DFT results

KMgP in P4/nmm, #129 | DFT (PBE) | calculated band gap: 1.86 eV
AuInSn3 in Cc, -1.5% uniaxial strain along [001], other dimensions held | RPBE | calculated band gap: 0.00 eV
Ag5CuSn2 in Pmm2, #25, uniaxial [010] strain of +1%, laterally clamped | PW91 | calculated band gap: 0.00 eV
In2ScAlN4 in P3m1, #156 | vdW-DF-cx | calculated band gap: 0.90 eV
Cu2O in Pn-3m, #224, uniaxially strained by +1.5% along [110] | GW (G₀W₀@PBE) | calculated band gap: 1.04 eV [experimental value: unstrained Cu2O (Pn-3m): band gap 2.1 eV (direct)]
cubic RbPbI3 in Pm-3m | HSE06 hybrid DFT | calculated band gap: 1.99 eV
Sn2Ge2Se5S3, two-dimensional structure | GLLB-SC | calculated band gap: 0.91 eV
Ta2O5 in Pmmn, #59 | HSE06 hybrid DFT | calculated band gap: 3.76 eV [experimental value: Ta2O5 (phase not stated): band gap 4.0 eV (n-type)]
GeSi5C6 in P3m1 | GFN1-xTB (tight binding) | calculated band gap: 1.99 eV
Tl2InGaSe4 in I-42m, #121, uniaxially strained by +4.5% along [001] | GW (G₀W₀@PBE) | calculated band gap: 1.54 eV
Sn3N4 in I-43d | HSE06@PBE | calculated band gap: 0.62 eV [experimental value: Sn3N4 (γ, spinel, Fd-3m): band gap 1.55 eV]
Pb2ZrTiO6 in Pmm2, #25, uniaxial [010] strain of -4.5%, laterally clamped | PBEsol0 | calculated band gap: 4.02 eV
ScB2N3 in R-3c, #167 | DFT-LDA | calculated band gap: 0.48 eV
HfZr3O8 in Amm2, #38, +3% biaxial strain parallel to (010) | RPBE | calculated band gap: 4.07 eV
WSSe in Pm, -1.2% biaxial strain in the (001) plane | PBE+D3(BJ) | calculated band gap: 0.88 eV [experimental value: WSSe (P3m1): optical gap 1.9 eV (film, 1 layer, 0 K, photoluminescence)]
CaCdZnSe3 in P3m1, #156 | r2SCAN meta-GGA | calculated band gap: 1.46 eV
Ga2AlSb3 in Pm, #6, uniaxially strained by -1% along [001] | DFT (PBEsol) | calculated band gap: 0.26 eV
MoSSe in P-6m2, #187, [1-100]–[11-20] shear strain: +5.4% | GW (G₀W₀@LDA) (remark: doubtful) | calculated band gap: 1.04 eV [experimental value: MoSSe (Janus 1H monolayer, P3m1): optical gap 1.75 eV (monolayer, 77 K, photoluminescence)]
PdBr2 in C2/c, #15, [001]–[010] shear strain: +1.2% | PBE0@PBE | calculated band gap: 2.45 eV
Pb2InVO6 in P4/mmm, #123 | rSCAN | calculated band gap: 0.00 eV
Cd2TeSe in P-4m2, -4.5% biaxial strain in the (001) plane, other dimensions held | DFT (PBE) | calculated band gap: 0.53 eV
PtPd3Si4 in Pm, #6 | DFT (PBE) | calculated band gap: 0.00 eV
GeC3O8 in C2, #5, uniaxially strained by +3% along [100] | HSEsol | calculated band gap: 6.42 eV
Hf4Co7Ge6 in Im-3m, #229, [110]–[001] shear strain: +4.5% | TPSS | calculated band gap: 0.00 eV
Sn3Si5 in C2/c, #15, uniaxially strained by -3.6% along [100] | DFT (PBE) | calculated band gap: 0.27 eV
YB3O6 in Ibam, #72 | r2SCAN meta-GGA | calculated band gap: 5.64 eV
ZnIn2Se4 in Ama2, #40 | HSE06@PBE | calculated band gap: 1.63 eV [experimental value: ZnIn2Se4 (defect chalcopyrite, I-4): band gap 1.82 eV (298 K)]
Pb3CdTe4 in Imma, #74 | HSE06 hybrid DFT | calculated band gap: 0.48 eV
ScInN2 in P4/mmm, #123 | HSE06 hybrid DFT | calculated band gap: 1.53 eV
MgZn5O6 in P3m1, #156, lattice parameters set to CdZn5O6 values | DFT (PBE) | calculated band gap: 0.85 eV
PbZn4SeTe4 in R3m, #160 | DFT (PBEsol) | calculated band gap: 0.36 eV
Y4MgZnS8 in F-43m, +1.5% uniaxial strain along [111], other dimensions held | HSE06@PBE | calculated band gap: 2.18 eV